Calculated properties

Within HSE06+D3, C6H16O14 [P-1] (under 2 GPa) is found to have a cell volume per atom of 6.8 A^3/atom. Experimentally, C6H16O14 (P-1) at ambient pressure has a volume of 7.50 Å³/atom (295 K, diffraction). Within r²SCAN, Ag2GeS3 [Cc] is found to have a cell volume per atom of 22.2 A^3/atom. Experimentally, Ag2GeS3 (Cmc21) has a volume of 22.06 Å³/atom (diffraction). Within HSE06, Ag2Ca3Ga [P4/mmm] (+1% (100) biaxial strain) is found to have a cell volume per atom of 26.2 A^3/atom. AgAu2CuSn2 [Immm] was studied in r²SCAN, where its cell volume per atom equals 19.2 A^3/atom. Within MACE-MPA-0 (machine-learned potential), AlGaHf6P [P-6] is found to have a cell volume per atom of 19.4 A^3/atom. Within PBEsol+D3(BJ), Cl6MgSr2 [C2/m] is found to have a cell volume per atom of 22.9 A^3/atom. Within rev-vdW-DF2, Mo2ReS8V [Imm2] is found to have a cell volume per atom of 17.5 A^3/atom. O8SnTi3 [Immm] was studied in GGA-PBEsol, where its cell volume per atom equals 10.8 A^3/atom. rhombohedral Bi2Se3 [R-3m] (uniaxial strain ∥ [1-100]: +1.5%) was studied in HSE06+D3, where its cell volume per atom equals 29.3 A^3/atom. In the lab, unstrained Bi2Se3 (R-3m) shows a volume of 28.38 Å³/atom (diffraction). Within r²SCAN, O6PdSr2Zr [P4/mmm] (P4/mmm ordering, 67% unlike pairs) is found to have a cell volume per atom of 13.2 A^3/atom. Hf2PtSi2 [C2/m] was studied in PET-OMat-S (machine-learned potential), where its cell volume per atom equals 16.8 A^3/atom. C3H3BrN2O3 [P2_1/m] was studied in r2SCAN+rVV10, where its cell volume per atom equals 11.4 A^3/atom. Cu3V [P6_3/mmc] was studied in HISS, where its cell volume per atom equals 13.5 A^3/atom. Within HSE06, BaGe2O6Pb [Fm-3m] is found to have a cell volume per atom of 11.6 A^3/atom. B3GaN4 [Imm2] was studied in r2SCAN+D3(BJ), where its cell volume per atom equals 10.4 A^3/atom. Within MACE-MPA-0 (machine-learned potential), CuNi5Mn2 [I4/mmm] is found to have a cell volume per atom of 11.6 A^3/atom. Within r²SCAN, HfO4Sn [Pmn2_1] (uniaxial strain ∥ [001]: +2%) is found to have a cell volume per atom of 12.3 A^3/atom. Be2MgS5Zn2 [R3m] (R3m ordering, 40% unlike pairs) was studied in r²SCAN, where its cell volume per atom equals 18.1 A^3/atom. CoGa3Ge2Sc3 [P-62m] (uniaxial strain ∥ [1-100]: -0.75%) was studied in GGA-PBEsol, where its cell volume per atom equals 16.2 A^3/atom. Within GGA-PBEsol, FeNi12Pt3 [P4/mmm] (under 6 GPa) is found to have a cell volume per atom of 11.1 A^3/atom. Within MACE-MPA-0 (machine-learned potential), Cs2CuKRb2Sb2 [R-3m] (-2% (10-10) biaxial strain) is found to have a cell volume per atom of 40.9 A^3/atom. LuSeH [P-6m2] was studied in HSE06, where its cell volume per atom equals 15.7 A^3/atom. Within rev-vdW-DF2, AlGa7Se6Te2 [P3m1] (uniaxial strain ∥ [1-100]: +2%) is found to have a cell volume per atom of 26.6 A^3/atom. Within PET-OMat-S (machine-learned potential), Ag2AlHgSc4 [R-3m] is found to have a cell volume per atom of 20.6 A^3/atom.